DFT results

GeF4 (C2/c) | HSE06+D3 | a-axis lattice constant: 9.187 Å | lattice constant b: 4.478 Å | unit-cell edge length c: 8.562 Å | mass density: 3.147 g/cc | mean nearest-neighbour (NN) spacing: 1.690 Å | conventional-cell β: 117.1 deg [observed: GeF4 (I-43m): density 3.148 g/cm³ (solid)]
trigonal SnGeSSe3 (P3m1, no. 156), under biaxial strain of +2.4% in the (0001) plane | r2SCAN+D3(BJ) | E_strained − E_unstrained: 11.79 meV atom⁻¹ | ⟨σ∥⟩ (tension positive): 3.199 GPa
orthorhombic Sr2TaNO3 (Immm, no. 71), under 6 GPa pressure | M11 | calculated Eg^dir: 7.034 eV
MgSc2Ni (P4/mmm) | HSE06 hybrid DFT | DOS near EF (about ±0.2 eV): 0.501 states/eV per atom | average band velocity magnitude at EF: 6.603 10⁵ m/s
rhombohedral SnBiSe3 (R-3, no. 148), under biaxial strain of +0.8% in the (0001) plane | vdW-DF2 | average volume per atom: 33.8 Å³ per atom
Li4Si2S5O (Cm) | RS-DDH+SOC | calculated Eg^dir: 3.065 eV
triclinic CsSe3 (P-1, no. 2) | TASK | calculated Eg: 1.60 eV
PdAuSn (F-43m) | DFT (PBEsol) | imaginary refractive index (589 nm): 2.912 | imaginary refractive index (193 nm): 1.748 | lowest q = 0 optical phonon frequency ν_opt (minus sign if imaginary): 112.8 cm^-1
As2Sb2Te3 (R-3m) | rVV10 | lowest q = 0 optical phonon frequency ν_opt (minus sign if imaginary): 41.75 cm^-1
cubic NiPtPdCu (F-43m, no. 216) | HSE06 hybrid DFT | calculated Eg: 0.00 eV
tetragonal Au4Ni (I4/mmm, no. 139) | EAM (force field) | isotropic shear modulus μ (Hill approximation): 32.28 GPa | E_VRH: 90.70 GPa | c11: 213.2 GPa | c12: 122.9 GPa | c13: 148.6 GPa | c33: 169.4 GPa
tetragonal Fe3GaAl2 (P4/mmm, no. 123) | HSE06 hybrid DFT | maximum local spin moment: 2.417 μB
TaCu (Pm-3m) | DFT (PBEsol) (remark: without LO-TO splitting) | highest Γ-point phonon frequency: 152 cm^-1
Nb2AlC MAX phase (P6_3/mmc, no. 194), uniaxially strained by +2.4% along [11-20] | r2SCAN meta-GGA | calculated Eg: 0.00 eV [observed: unstrained Nb2AlC (P63/mmc): band gap 0 eV (a metal, no gap)]
C2H6Cl5SeTa (Cmc21) | r2SCAN+D3(BJ) | calculated Eg^dir: 2.509 eV
orthorhombic Au2InBi (Pmmm, no. 47) | r2SCAN meta-GGA | average volume per atom: 24.4 Å³ per atom
monoclinic C10H8N2S2 (P2_1/c, no. 14), under 3 GPa pressure | PET-MAD-S 1.6+D3(BJ) (machine-learned potential) | average volume per atom: 9.1 Å³ per atom [observed: C10H8N2S2 (P21/c) at ambient pressure: volume 10.94 Å³/atom (153 K, diffraction)]
tetragonal Hf2Pt2Co2ZnGa (P-4m2, no. 115), uniaxially strained by +0.75% along [110] | r2SCAN meta-GGA | DOS near EF (about ±0.2 eV): 0.231 states/eV per atom | spin polarisation of the electronic states near the Fermi level: 94.94 % | maximum local spin moment: 1.477 μB
orthorhombic NiPdIn2 (Pmm2, no. 25), under biaxial strain of +0.5% in the (001) plane | MACE-MPA-0 (machine-learned potential) | E_strained − E_unstrained: 0.425 meV atom⁻¹ | ⟨σ∥⟩ (tension positive): 0.801 GPa
Sc3RhIr2Ge3 (Amm2) | AM05 | DOS near EF (about ±0.2 eV): 0.346 states/eV per atom
hexagonal Fe3Sn (P6_3/mmc, no. 194), [1-100] axis strained by +1%, remaining dimensions unchanged | PET-OMat-S (machine-learned potential) | E_strained − E_unstrained: 0.823 meV atom⁻¹ | longitudinal stress in uniaxial tension (+) or compression (−): 1.885 GPa
NiMgAs (F-43m) | HSE06 hybrid DFT | average volume per atom: 15.6 Å³ per atom
tetragonal FePO4 (I4_1/a, no. 88), under 6 GPa pressure | HSE06 hybrid DFT | maximum local spin moment: 4.226 μB [observed: FePO4 (Pnma): ordered moment 4.15 μB (for Fe, at 2 K, by neutron diffraction, on a powder)]
tetragonal MgTiO3 (P4mm, no. 99) | MACE-MPA-0 (machine-learned potential) | E_f: -2.89 eV/atom [observed: MgTiO3 (trigonal, R-3): formation enthalpy -1572.6 kJ/mol, or -3.2598 eV/atom (298 K)]